Computed values

[r2SCAN] ScIn3O6 (R-3, no. 148): elastic Debye temperature = 457.0 K
[HSE06] Al2ScGaN4 (I-4m2, no. 119): theoretical band gap = 2.69 eV
[LDA] Co2Pt (C2/m), spins ferromagnetic: magnetic moment = 1.22 μB/atom
[HSE06+D3] C4H6O2 (P2_1/c, no. 14), at 1.5 gigapascals: theoretical smallest direct gap = 6.817 eV, hole mass (harmonic mean over directions) = 3.731 m_e
[PBEsol] BaAuAg (C2/m), on the lattice of SrAuAg: mean distance to the nearest neighbour = 2.917 Å, mean distance from the Ba site to its 16 nearest neighbours = 3.502 Å
[PET-OMat-S (machine-learned potential)] Ga2NiAu (P3m1, no. 156): elastic constant C11 = 91.21 GPa, elastic constant C12 = 87.45 GPa, elastic constant C13 = 79.76 GPa, elastic constant C33 = 146.8 GPa, elastic constant C44 = -16.58 GPa
[SevenNet-0 (machine-learned potential)] Sn2InAu2Ag (P-4m2, no. 115): shear modulus (Hill average) = 2.57 GPa, Young's modulus (Hill average) = 7.59 GPa, elastic constant C11 = 65.12 GPa, elastic constant C12 = 53.57 GPa, elastic constant C13 = 54.74 GPa, elastic constant C33 = 65.51 GPa
[r²SCAN-L] AlTa5 (Cmmm, no. 65), +2.25% strain along [010], no Poisson relaxation: density of states within about 0.2 eV of the Fermi level = 1.014 states/eV per atom
[HSE06] MoW5Nb (Fmm2, no. 42): theoretical band gap = 0.00 eV
[PBEsol] GaCoRuTa (F-43m, no. 216): volume = 13.7 Å³/atom
[LDA] TiZnCu2Se4 (I-42m, no. 121) (remark: doubtful: it includes the strain energy of another functional's geometry): formation energy = -0.54 eV/atom
[r2SCAN] Sc3InSTe5 (Cm, no. 8) (remark: doubtful: it includes the strain energy of another functional's geometry): formation energy = -1.26 eV/atom
[r2SCAN] In2Fe3Si4 (Cmcm, no. 63): volume = 13.8 Å³/atom
[LDA] Bi2ScSeS3Cl (Cm, no. 8): theoretical smallest direct gap = 1.833 eV
[SevenNet-l3i5 (machine-learned potential)] Ta2Ni3 (P4/nmm): formation energy = -0.30 eV/atom
[LAK] CaK2Br4 (I4/mmm, no. 139): electron effective mass = 0.41 m_e
[r2SCAN] Zn3TlInSe6 (R3): volume = 26.0 Å³/atom
[rev-vdW-DF2] Ta5Pb (Cmmm): theoretical band gap = 0.00 eV
[HSE06] Hf3Sr4O10 (I4/mmm, no. 139), -1% (110) biaxial strain: theoretical band gap = 5.20 eV
[LDA] C5H4N2O3Te2 (P-1, no. 2): theoretical band gap = 1.97 eV
[PBE0-1/3] Sr2Ca2AsBiO (I4mm, no. 107), +3% (110) biaxial strain: theoretical smallest direct gap = 2.830 eV, median energy of the optical transitions = 5.625 eV
[LDA] Ti2TaSe4Te2 (P3m1, no. 156), +2% (0001) biaxial strain (remark: doubtful: the average over energy may be far from the value at the Fermi level itself, and can even change the other way): density of states within about 0.2 eV of the Fermi level = 0.922 states/eV per atom
[r2SCAN] MnPt2Li (Fm-3m) (remark: not the ground state): density of states within about 0.2 eV of the Fermi level = 0.263 states/eV per atom, mean Fermi velocity = 8.178 10⁵ m/s, spin polarisation near the Fermi level = 5.33 %, largest spin moment on one atom = 3.888 μB
[HSE12s] Pd7Pt3Fe2 (C2/m, no. 12), shear strain of +3.6% between the [010] and [100] directions: density of states within about 0.4 eV of the Fermi level = 0.471 states/eV per atom, spin polarisation near the Fermi level = -51.44 %, largest spin moment on one atom = 3.992 μB, energy relative to the unstrained cell = 4.644 meV/atom, shear stress = 2.784 GPa
[r2SCAN] HfRhIn5 (P4/mmm): density of states within about 0.2 eV of the Fermi level = 0.374 states/eV per atom, shear modulus (Hill average) = 36.71 GPa, Young's modulus (Hill average) = 97.49 GPa, elastic constant C11 = 154.2 GPa, elastic constant C12 = 50.29 GPa, elastic constant C13 = 72.80 GPa
[GW (G0W0 from r²SCAN)] C10H16N2O8Pd (P1, no. 1), at 1 gigapascals: theoretical smallest direct gap = 5.470 eV
[MGGAC] La4Pb2O (I4/mmm): density of states within about 0.2 eV of the Fermi level = 1.164 states/eV per atom
[PBEsol] IrRe3 (Pm-3m, no. 221), same cell size and shape as Mn3Ir: elastic constant C44 = 612.0 GPa, Poisson's ratio (Hill average) = 0.318, longitudinal speed of sound in a polycrystal = 7.699 km/s, transverse speed of sound in a polycrystal = 3.978 km/s, elastic Debye temperature = 589.5 K
[PBEsol] CrTa2 (I4/mmm, no. 139): elastic Debye temperature = 239.6 K
[HSE06] ordered Sn0.0625Ge0.125Si0.8125 (P-42m, no. 111): theoretical smallest direct gap = 0.894 eV
[r2SCAN] α-zinc phosphide, -1.2% strain applied along the [001] axis: volume = 18.2 Å³/atom [measured: unstrained Zn3P2 (P42/nmc): volume 18.59 Å³/atom (diffraction)]
[PET-OMat-S (machine-learned potential)] AlPtCoTi (F-43m, no. 216): bulk modulus = 172 GPa